Compound, Space group, System, Functional, Result, experiment
TiO2-II, Pbcn, +1.6% uniaxial strain along [001], MACE-MPA-0 (machine-learned potential), mean atomic volume 10.6 A^3/atom, "unstrained TiO2 (P42/mnm): volume = 10.39 Å³/atom (300 K, diffraction)"
cubic perovskite F3RbZn, -, +2% (110) biaxial strain, GW (G0W0@LDA), calculated energy gap 7.42 eV, -
N4TaTi2W, P3m1, -, MACE-MPA-0 (machine-learned potential), C44 76.62 GPa, -
GaBNP, P3m1, at 15 GPa, PBE, dilatation ΔV/V -7.845 %, -